{"formula": "Pb2OS", "sg": "No. 115", "xc": "DFT-PBEsol", "remark": "doubtful: the gap is so narrow that the bands may be crossed or inverted", "computed direct band gap [eV]": 0.341}
{"formula": "InBiSb4Se6Te3", "case": "sheet, +2.4% biaxial strain in its plane", "xc": "DFT-PBE", "computed direct band gap [eV]": 0.876}
{"formula": "RbGaH4", "sg": "No. 119", "case": "shear strain of +1.5% between the [001] and [110] directions", "xc": "HSE06@PBE", "computed direct band gap [eV]": 4.925}
{"formula": "LiNbO3", "sg": "No. 38", "measured": "LiNbO3 (R3c): smallest direct gap = 4.12 eV (optical absorption)", "xc": "PBE0@PBE", "computed direct band gap [eV]": 5.872}